compound  symmetry  system  functional  remark  result  experimental value
Y4Se3O4  Amm2  -  OFR2  doubtful: the k-mesh, or the interpolation on it, may be too coarse  computed energy band gap 1.11 eV  -
Ba-Pt-Cu compound BaPt3Cu2  P6/mmm, No. 191  -  PET-OMat-S (machine-learned potential)  without LO-TO splitting  highest optical phonon frequency at Γ 231 cm^-1  -
CO2  C2, No. 5  -  MACE-MPA-0 (machine-learned potential)  -  volume per atom 9.7 A^3/atom  CO2 (Pa-3): volume 14.82 Å³/atom (150 K, diffraction)
Ti-Co-Al compound TiCoAl  I4mm, No. 107  -  HISS  -  volume per atom 13.1 A^3/atom  -
Au-Cu-In compound Au3Cu2In  P-6m2, No. 187  -  PBEsol  without LO-TO splitting  highest optical phonon frequency at Γ 217 cm^-1  -
Pb4SSe2Te  P4/mmm, No. 123  -  PET-MAD-S 1.6 (machine-learned potential)  -  shear modulus (VRH average) 20.49 GPa; Hill-averaged Young's modulus 53.43 GPa; single-crystal elastic constant C11 73.43 GPa; single-crystal elastic constant C12 49.01 GPa; single-crystal elastic constant C13 12.69 GPa; single-crystal elastic constant C33 113.6 GPa  -
Mg3ZnSeTe3  Cm, No. 8  +0.75% biaxial strain in the (100) plane  PBEsol  -  computed direct gap Eg,dir 1.544 eV  -
Hf2N2Se  Immm, No. 71  -  r²SCAN  doubtful  effective mass of electrons 0.45 m0  -